Simulation summary

crystal & space group & system & functional & remark & result & lab value \\
\hline
Cd3Hg3SSe5 & P3m1, trigonal & neutral antisite S on the Hg sublattice (site 2 of 3), 36-atom cell & DFT (PBEsol) & - & calculated widest gap in the density of states around EF 0.234 eV; calculated HOMO-LUMO energy gap ΔEHL 0.234 eV & - \\
ordered CoGe0.5Si0.5 & P21, monoclinic & (100) facet, 13.5 Å film & DFT (PBE) & - & work function φ 4.29 eV & - \\
MgZn3O4 & Cm & (010) surface, 8.1 Å film & PBE+D3(BJ) & doubtful: it includes the strain energy of another functional's geometry & surface energy 1.39 J m-2 & - \\
MnP-type platinum silicide & - & (010) facet, 5.4 Å film & DFT (PBE) & - & electronic density of states near the Fermi level (within about 0.2 eV) 0.410 states/eV per atom & - \\
FLi4N & I41/a, tetragonal & (001) facet, 9.8 Å film & PBEsol+D3 & - & electron affinity 0.80 eV & - \\
Ca2CuO3 & Immm & (010) surface, 3.8 Å film & DFT (PBEsol) & - & calculated energy gap 0.00 eV & bulk Ca2CuO3 (Immm): band gap = 1.7 eV (electron spectroscopy) \\
Pb2SnS2Te & P3m1 & - & HSE03 & - & calculated minimum vertical band gap 0.601 eV & - \\
4H-tin disulfide & - & - & PET-OMAD-S+D3(BJ) (machine-learned potential) & - & formation energy from the elements -0.60 eV atom⁻¹ & SnS2 (hexagonal, P-3m1): formation enthalpy = -153.6 kJ/mol (298.15 K) \\
In6SSe2Te3 & Cm, monoclinic & free-standing 2D crystal, 1 layer & PET-OMat-S+D3(BJ) (machine-learned potential) & - & formation energy from the elements -0.31 eV atom⁻¹ & - \\
B3N2P & Cmc21, orthorhombic & - & DFT (PBEsol) & doubtful: it includes the strain energy of another functional's geometry & formation energy from the elements -0.67 eV atom⁻¹ & - \\
PtSeTe & Cm, monoclinic & S-on-Se substitution (site 2 of 3), 1 in 9 & rev-vdW-DF2 & doubtful: it includes the strain energy of another functional's geometry & substitutional energy -0.07 eV & - \\
LiBiCl4 & C2/m & sheet, 1 layer & DFT-LDA & - & electron affinity 4.76 eV & - \\
MnP-type palladium monogermanide & Pnma, orthorhombic & - & DFT (PBE) & - & cell parameter a 5.876 Å; lattice constant b 3.558 Å; unit cell dimension c 6.347 Å; density ρ 8.962 g/cm3; mean NN distance 2.522 Å; minimum atomic pair distance r_min 2.522 Å & a = 5.782, b = 3.481, c = 6.259 Å (diffraction, on the paper's own axes) \\
tellurium dioxide & P43212, tetragonal & (001) facet, 7.4 Å film & DFT (PBEsol) & - & surface energy 0.14 J m-2 & - \\
N3Nb2Ta & P-62m, hexagonal & (10-10) facet, 13.4 Å film & r²SCAN+rVV10 & - & electronic density of states near the Fermi level (within about 0.2 eV) 0.293 states/eV per atom & - \\
ordered Hf0.5Zr0.5O2 & P-4m2, tetragonal & neutral missing Zr atom, under -0.75% of biaxial strain in the (001) plane, 24-atom cell & DFT (PBEsol) & - & calculated widest gap in the density of states around EF 3.271 eV; calculated HOMO-LUMO energy gap ΔEHL 0.069 eV & - \\